Calculated properties

Calculations on orthorhombic HfAu₅ (Cmmm, orthorhombic) with PBEsol yield an average volume per atom of 17.6 A^3/atom.
With LDA, we obtain for UAl2 (Fd-3m) (remark: doubtful) an average volume per atom of 17.7 A^3/atom.
Calculations on hexagonal RuSi (ruthenium monosilicide) (P6₃/mmc, hexagonal) with PBEsol yield an average volume per atom of 14.0 A^3/atom.
Calculations on monoclinic C₄H₉N (P2₁/c, monoclinic) with rVV10 yield an average volume per atom of 7.5 A^3/atom. In experiments on it, the volume is 8.10 Å³/atom (170 K, diffraction).